Q: What does LDA give for AgAu [#129]?
A: The volume per atom is 16.5 A^3/atom.

Q: What does rSCAN give for RhCuScSi2 [#119]?
A: The volume per atom is 15.0 A^3/atom.

Q: What does PBEsol+U give for CdAg2SiSTe3 [#8]?
A: The volume per atom is 28.0 A^3/atom.

Experiment gives AgAlO2 (P63/mmc) a volume of 11.09 Å³/atom (diffraction).
Task: estimate the PET-MAD-S 1.6 (machine-learned potential) result for delafossite silver aluminum oxide [#166].
Answer: volume per atom 11.0 A^3/atom

Task: estimate the LAK result for CdSiAs2 (cadmium silicon arsenide) [#115].
Answer: volume per atom 25.2 A^3/atom

Q: What does r2SCAN give for In2ScYN4 [#160] (uniaxial strain ε = -3% along [0001])?
A: The volume per atom is 12.6 A^3/atom.

Q: What does PBEsol give for AlInCu2S4 [#121] (uniaxial strain ε = -3% along [001])?
A: The volume per atom is 19.2 A^3/atom.

Task: estimate the PBEsol result for InKO2 [#194] (biaxially strained by -1% in the (11-20) plane).
Answer: volume per atom 14.2 A^3/atom

When LaMg (Pm-3m) is measured, the volume is 31.05 Å³/atom (diffraction).
Q: What does PET-OMAD-S (machine-learned potential) give for B2 LaMg?
A: The volume per atom is 30.0 A^3/atom.

Task: estimate the r2SCAN result for InAuZr [#216] (biaxially strained by -2.25% in the (111) plane).
Answer: volume per atom 21.9 A^3/atom

Task: estimate the PBEsol result for elpasolite AlLiK2H6 (at a pressure of 3 GPa).
Answer: volume per atom 10.5 A^3/atom

Q: What does BEEF-vdW give for RhTa [#63]?
A: The volume per atom is 16.4 A^3/atom.

In experiments on Cu2SnS3 (Cc), the volume is 20.11 Å³/atom (diffraction).
Q: What does HSE06 give for Cu2SnS3 [Cmc21]?
A: The volume per atom is 20.4 A^3/atom.

Task: estimate the SCAN+rVV10 result for MgBaB2O5 [#5].
Answer: volume per atom 12.8 A^3/atom

Task: estimate the r2SCAN result for Ta2SiGe [P2/m].
Answer: volume per atom 16.2 A^3/atom

Q: What does r2SCAN give for InHgAgS3 [#8]?
A: The volume per atom is 25.1 A^3/atom.